Computed values

Crystal	Symmetry	Case	Theory	Remark	Result	measured
Mn-Fe-Pt-Al compound MnFePtAl	No. 216	-	MACE-MPA-0 (machine-learned potential)	-	ΔH$_f$ -0.46 eV/atom	-
GeSb$_2$Se$_4$	No. 119	-	MACE-MPA-0 (machine-learned potential)	-	ΔH$_f$ -0.16 eV/atom	-
cesium yttrium oxide CsYO$_2$	No. 194	under 4.5 GPa pressure	DFT (PBE)	-	calculated band gap 2.88 eV	-
sodium telluride Na$_2$Te	No. 225	uniaxial strain ε = +2.4% along [111]	PW91	without LO-TO splitting	highest phonon wavenumber at q = 0 (without LO–TO splitting) 155 1/cm	-
LiCrSiO$_4$	No. 62	-	PBE+U	-	calculated band gap on the k-point mesh, which may exceed the true gap (0 if below 0.1 eV) 2.70 eV	-
MnSbS$_3$	No. 148	-	optB88-vdW+U	-	maximum spin magnetic moment on a single atom 3.678 μB	-
Cu2In2SnSb	P-4m2	-	SevenNet-0 (machine-learned potential)	-	V/N 22.7 Å³ per atom	-
bismuth vanadium bromide BiVBr$_6$	-	atomically thin sheet	DFT (PBE)	-	magnetic moment per atom 0.25 μB/atom	-
lead silicide Pb$_3$Si$_5$	No. 25	lattice fixed to that of Sn$_3$Si$_5$	DFT (PBEsol)	-	density of states N(E) averaged over approximately E$_F$ ± 0.2 eV 0.216 states/eV per atom	-
lead zinc tin selenide PbZnSnSe$_4$	No. 82	-	r2SCAN+rVV10	-	calculated band gap 0.84 eV	-
Y$_2$GeSiO$_7$	No. 6	-1% biaxial strain parallel to (001)	DFT (PBE)	-	maximum first-shell Y–neighbour separation r$_{max}$ 2.548 angstrom; strain perpendicular to the (001) plane 0.734 %	-
cubic SrF$_2$	No. 225	-	DFT-LDA	-	V/N 15.1 Å³ per atom	volume 15.54 Å³/atom (diffraction)
trigonal Te	P3121	-1.5% uniaxial strain along [11-20]	PBE+D3(BJ)	-	lowest optical phonon frequency at Γ (imaginary shown as negative) 76.52 1/cm	-
TaOS	No. 65	under 6 GPa pressure	DFT (PBE)	-	maximum first-shell Ta–neighbour separation r$_{max}$ 2.076 angstrom; volumetric strain -3.217 %	-
yttrium hafnium zirconium oxide Y$_4$HfZrO$_{10}$	No. 38	+1.5% biaxial strain parallel to (100)	DFT (PBE)	-	maximum first-shell Y–neighbour separation r$_{max}$ 2.451 angstrom; strain perpendicular to the (100) plane -0.979 %	-
Ca$_2$Ag$_2$CTe	No. 187	-	DFT (PBE)	-	ΔH$_f$ 0.07 eV/atom	-
titanium niobium aluminum carbide TiNbAlC	No. 164	-	LAK	-	density of states N(E) averaged over approximately E$_F$ ± 0.2 eV 0.285 states/eV per atom	-
Ru$_4$GeSi$_3$	No. 4	-	r2SCAN meta-GGA	doubtful: the gap is so narrow that the bands may be inverted	CBM effective mass 1.39 mₑ	-
Cs2PbSnBr6	Fm-3m	+1.6% uniaxial strain along [001]	DFT (PBEsol)	-	CBM effective mass 0.15 mₑ	-
CdSiNSb	No. 156	-	DFT-LDA	-	V/N 20.2 Å³ per atom	-
niobium cobalt silicide Nb$_9$Co$_4$Si	No. 140	-	DFT (PBE)	-	V/N 15.6 Å³ per atom	-
barium titanium tin oxide Ba$_2$TiSnO$_6$	No. 99	-0.5% biaxial strain parallel to (001)	HSEsol	-	calculated band gap 3.73 eV	-
Ga$_2$AlBSb$_4$	No. 8	-	MACE-MPA-0 (machine-learned potential)	-	arithmetic mean of the Voigt and Reuss shear moduli 24.91 GPa; Young's modulus (Voigt–Reuss–Hill average) 65.08 GPa; Poisson's ratio (Hill) 0.306; empirically estimated Vickers hardness 3.761 GPa; polycrystalline P-wave velocity 4.162 km/s; polycrystalline transverse sound velocity 2.199 km/s	-
SiIn	I-4m2	-	r2SCAN meta-GGA	-	density of states N(E) averaged over approximately E$_F$ ± 0.2 eV 0.465 states/eV per atom; Fermi velocity averaged over the Fermi surface 10.31 10⁵ m/s	-
palladium ruthenium silicide PdRuSi$_2$	No. 26	-	r2SCAN meta-GGA	doubtful: it includes the strain energy of another functional's geometry	ΔH$_f$ -0.61 eV/atom	-
HfTi$_2$SiO$_8$	No. 6	uniaxial strain ε = -1.5% along [010]	MACE-MPA-0+D3(BJ) (machine-learned potential)	-	V/N 10.2 Å³ per atom	-
Tl2Y2S3O	Pm	-1% biaxial strain in the (001) plane	DFT (PBEsol)	-	maximum first-shell Y–neighbour separation r$_{max}$ 2.223 angstrom; strain perpendicular to the (001) plane 0.802 %	-
cadmium phosphide CdP$_2$	No. 98	-	PET-OMAD-S (machine-learned potential)	-	ΔH$_f$ -0.11 eV/atom	-
GeSiO4	Pc	-1.5% biaxial strain in the (001) plane	DFT-LDA	-	V/N 14.1 Å³ per atom	-
YMn3Nb3Ge6	P6mm	-1.6% biaxial strain in the (0001) plane	DFT (PBEsol)	-	V/N 15.7 Å³ per atom	-
vacancy-ordered double perovskite Cs$_2$SnCl$_6$	-	-	r2SCAN meta-GGA	without LO-TO splitting	highest phonon wavenumber at q = 0 (without LO–TO splitting) 298 1/cm	highest zone-centre phonon 308 cm⁻¹ (vacancy-ordered double perovskite, powder, Raman spectroscopy)
InGa$_4$As$_3$Sb$_2$	No. 8	-	DFT (PBE)	-	V/N 27.8 Å³ per atom	-